Simulation summary

tetragonal TaTe4 (P4/mcc, No. 124) by DFT (PBEsol) -> VRH Poisson's ratio 0.272, longitudinal sound velocity vl (polycrystalline) 2.893 km/s, aggregate shear-wave velocity VS 1.618 km/s, elastic Debye temperature θD 175.0 K
beta-CoAl by DFT (PBEsol) -> VRH Poisson's ratio 0.249, longitudinal sound velocity vl (polycrystalline) 7.481 km/s, aggregate shear-wave velocity VS 4.325 km/s, elastic Debye temperature θD 636.4 K [experimental value: Debye temperature = 630 K (calorimetric, adiabatic low-temperature calorimetry)]
cubic Fe4C (Pm-3m, No. 221), lattice parameters set to Fe4N values by DFT-LDA -> VRH Poisson's ratio 0.277, longitudinal sound velocity vl (polycrystalline) 7.748 km/s, aggregate shear-wave velocity VS 4.306 km/s, elastic Debye temperature θD 669.8 K
rock-salt InSb by DFT (PBE) -> VRH Poisson's ratio 0.368 [experimental value: InSb (F-43m): Poisson's ratio = 0.298 (isotropic average of measured elastic constants)]
cubic BaZrO3 (Pm-3m, No. 221) by DFT (PBE) -> VRH Poisson's ratio 0.238, longitudinal sound velocity vl (polycrystalline) 6.772 km/s, aggregate shear-wave velocity VS 3.970 km/s, elastic Debye temperature θD 527.4 K [experimental value: Poisson's ratio = 0.31, Debye temperature = 544 K (from elastic constants, ultrasonic pulse echo)]
pyrochlore Lu2Ge2O7 (Fd-3m) by DFT (PBEsol) -> VRH Poisson's ratio 0.258, longitudinal sound velocity vl (polycrystalline) 6.664 km/s, aggregate shear-wave velocity VS 3.808 km/s, elastic Debye temperature θD 570.8 K
cubic perovskite CsSnI3 by PBEsol+D3(BJ) -> VRH Poisson's ratio 0.305, longitudinal sound velocity vl (polycrystalline) 2.613 km/s, aggregate shear-wave velocity VS 1.385 km/s, elastic Debye temperature θD 130.2 K
CdFeO2 (P4/mmm) by rev-vdW-DF2 -> VRH Poisson's ratio 0.342, longitudinal sound velocity vl (polycrystalline) 5.149 km/s, aggregate shear-wave velocity VS 2.523 km/s, elastic Debye temperature θD 371.2 K
C15 HfNi2 (Fd-3m) by r2SCAN meta-GGA -> VRH Poisson's ratio 0.291, longitudinal sound velocity vl (polycrystalline) 5.132 km/s, aggregate shear-wave velocity VS 2.785 km/s, elastic Debye temperature θD 388.8 K
PbTiO3 (Pm-3m), on the lattice of PbZrO3 by DFT (PBE) -> VRH Poisson's ratio 0.233, longitudinal sound velocity vl (polycrystalline) 4.561 km/s, aggregate shear-wave velocity VS 2.692 km/s, elastic Debye temperature θD 362.6 K [experimental value: unstrained PbTiO3 (perovskite, P4mm): Poisson's ratio = 0.2 (ceramic, approximate); unstrained PbTiO3 (P4mm): Debye temperature = 337 K (polycrystal, calorimetric, specific heat)]
cubic HfTa3C4 (Pm-3m, No. 221) by DFT (PBE) -> VRH Poisson's ratio 0.204, longitudinal sound velocity vl (polycrystalline) 6.573 km/s, aggregate shear-wave velocity VS 4.006 km/s, elastic Debye temperature θD 583.8 K
cubic PtAs2 (Pa-3, No. 205) by DFT (PBEsol) -> VRH Poisson's ratio 0.254, longitudinal sound velocity vl (polycrystalline) 5.112 km/s, aggregate shear-wave velocity VS 2.936 km/s, elastic Debye temperature θD 371.5 K [experimental value: Debye temperature = 325 K (approximate)]
cubic Sc4Al3Ru (Im-3m, No. 229) by optB86b-vdW -> VRH Poisson's ratio 0.257, longitudinal sound velocity vl (polycrystalline) 6.482 km/s, aggregate shear-wave velocity VS 3.707 km/s, elastic Debye temperature θD 465.8 K
cubic WC (Fm-3m, No. 225) by r2SCAN meta-GGA -> VRH Poisson's ratio 0.300, longitudinal sound velocity vl (polycrystalline) 6.304 km/s, aggregate shear-wave velocity VS 3.372 km/s, elastic Debye temperature θD 513.0 K [experimental value: WC (P-6m2): longitudinal speed of sound = 6900 m/s, transverse speed of sound = 4.18 km/s (ultrasonic), Debye temperature = 617 K (from elastic constants, per gram-atom basis, average or preferred value); WC (hexagonal, P-6m2): Poisson's ratio = 0.22]
zinc-blende ZnTe by r2SCAN meta-GGA -> VRH Poisson's ratio 0.280, longitudinal sound velocity vl (polycrystalline) 3.868 km/s, aggregate shear-wave velocity VS 2.139 km/s, elastic Debye temperature θD 233.0 K [experimental value: Poisson's ratio = 0.3 (isotropic average of measured elastic constants), longitudinal speed of sound = 3.8 km/s (298 K), Debye temperature = 223.2 K (0 K value from elastic constants)]
cubic perovskite LaAlO3 by DFT (PBE) -> VRH Poisson's ratio 0.226, longitudinal sound velocity vl (polycrystalline) 7.528 km/s, aggregate shear-wave velocity VS 4.478 km/s, elastic Debye temperature θD 662.0 K
cubic PdSe2 by DFT (PBEsol) -> VRH Poisson's ratio 0.389
cubic PbSe (Fm-3m, No. 225), lattice parameters set to PbS values by optB88-vdW -> VRH Poisson's ratio 0.308, longitudinal sound velocity vl (polycrystalline) 3.742 km/s, aggregate shear-wave velocity VS 1.969 km/s, elastic Debye temperature θD 217.5 K [experimental value: unstrained PbSe (Fm-3m): Poisson's ratio = 0.27 (polycrystal, PECS sintered), transverse speed of sound = 1750 m/s (300 K, ultrasonic pulse-echo); unstrained PbSe (NaCl type, Fm-3m): longitudinal speed of sound = 3220 m/s; unstrained PbSe (cubic, Fm-3m): Debye temperature = 138 K (single crystal)]
perovskite SrMoO3 (Pm-3m, No. 221) by DFT (PBE) -> VRH Poisson's ratio 0.303, longitudinal sound velocity vl (polycrystalline) 6.960 km/s, aggregate shear-wave velocity VS 3.701 km/s, elastic Debye temperature θD 526.9 K [experimental value: Debye temperature = 510 K (polycrystal, 89% dense, from elastic constants, ultrasonic pulse-echo sound speeds)]
SnBi (Fm-3m) by optB86b-vdW -> VRH Poisson's ratio 0.303, longitudinal sound velocity vl (polycrystalline) 3.049 km/s, aggregate shear-wave velocity VS 1.621 km/s, elastic Debye temperature θD 170.8 K
NbFeSb (F-43m) by DFT-LDA -> VRH Poisson's ratio 0.298, longitudinal sound velocity vl (polycrystalline) 6.042 km/s, aggregate shear-wave velocity VS 3.241 km/s, elastic Debye temperature θD 420.4 K [experimental value: Debye temperature = 375 K (polycrystal, calorimetric, C/T vs T² fit below 11 K)]
rock-salt CaS (Fm-3m, No. 225) by optB88-vdW -> VRH Poisson's ratio 0.215, longitudinal sound velocity vl (polycrystalline) 6.760 km/s, aggregate shear-wave velocity VS 4.074 km/s, elastic Debye temperature θD 470.6 K
cubic SrTiO3 (Pm-3m, No. 221) by LAK -> VRH Poisson's ratio 0.241, longitudinal sound velocity vl (polycrystalline) 8.120 km/s, aggregate shear-wave velocity VS 4.741 km/s, elastic Debye temperature θD 679.0 K [experimental value: Poisson's ratio = 0.23, longitudinal speed of sound = 8.03 km/s (perovskite, isotropic aggregate value), transverse speed of sound = 4.77 km/s (perovskite, isotropic aggregate value), Debye temperature = 490 K]
cubic InAlO3 (Pm-3m, No. 221) by r2SCAN meta-GGA -> VRH Poisson's ratio 0.285, longitudinal sound velocity vl (polycrystalline) 7.324 km/s, aggregate shear-wave velocity VS 4.016 km/s, elastic Debye temperature θD 621.8 K
cubic perovskite ScLaO3, lattice parameters set to ScInO3 values by r2SCAN meta-GGA -> VRH Poisson's ratio 0.270, longitudinal sound velocity vl (polycrystalline) 7.465 km/s, aggregate shear-wave velocity VS 4.190 km/s, elastic Debye temperature θD 590.3 K
B1 InN, lattice parameters set to HfN values by optB88-vdW -> VRH Poisson's ratio 0.291, longitudinal sound velocity vl (polycrystalline) 7.232 km/s, aggregate shear-wave velocity VS 3.927 km/s, elastic Debye temperature θD 577.6 K [experimental value: unstrained InN (P63mc): Debye temperature = 660 K (298 K)]
cubic GeTe (Fm-3m) by DFT-LDA -> VRH Poisson's ratio 0.189, longitudinal sound velocity vl (polycrystalline) 4.370 km/s, aggregate shear-wave velocity VS 2.706 km/s, elastic Debye temperature θD 300.0 K [experimental value: GeTe (R3m): Poisson's ratio = 0.27 (resonant ultrasound spectroscopy at room temperature), transverse speed of sound = 1.74 km/s (polycrystal, 300 K, resonant ultrasound); GeTe (rhombohedral, R3m): longitudinal speed of sound = 3.384 km/s (ceramic, 300 K, ultrasonic flaw detector), Debye temperature = 215.3 K (ceramic, 300 K, from elastic constants, derived from ultrasonic sound velocities)]
cubic perovskite KPbBr3 (Pm-3m, No. 221) by revPBE+D3(BJ) -> VRH Poisson's ratio 0.318
rock-salt CdS (Fm-3m, No. 225) by DFT (PBE) -> VRH Poisson's ratio 0.298, longitudinal sound velocity vl (polycrystalline) 4.513 km/s, aggregate shear-wave velocity VS 2.422 km/s, elastic Debye temperature θD 292.6 K [experimental value: CdS (P63mc): Poisson's ratio = 0.364 (isotropic average of measured elastic constants), longitudinal speed of sound = 4.5 km/s (300 K), transverse speed of sound = 1.8 km/s (300 K), Debye temperature = 219 K]
α-Sn by DFT (PBEsol) -> VRH Poisson's ratio 0.275, Vickers hardness HV from an empirical formula 3.398 GPa, longitudinal sound velocity vl (polycrystalline) 3.574 km/s, aggregate shear-wave velocity VS 1.990 km/s, elastic Debye temperature θD 202.3 K [experimental value: Debye temperature = 210 K (gray); Sn (I41/amd): Poisson's ratio = 0.36, longitudinal speed of sound = 3.3 km/s (isotropic), transverse speed of sound = 1.67 km/s (polycrystal, 295 K); Sn (bct, I41/amd): Vickers hardness = 0.049 GPa (annealed)]
zinc-blende AlP, lattice parameters set to GaP values by DFT (PBE) -> VRH Poisson's ratio 0.253, longitudinal sound velocity vl (polycrystalline) 7.893 km/s, aggregate shear-wave velocity VS 4.539 km/s, elastic Debye temperature θD 544.4 K [experimental value: unstrained AlP (F-43m): Debye temperature = 687 K (300 K)]
cubic ordered Ga0.75In0.25N (P-43m, No. 215) by revPBE -> VRH Poisson's ratio 0.268, Vickers hardness HV from an empirical formula 12.00 GPa, longitudinal sound velocity vl (polycrystalline) 6.477 km/s, aggregate shear-wave velocity VS 3.645 km/s, elastic Debye temperature θD 511.1 K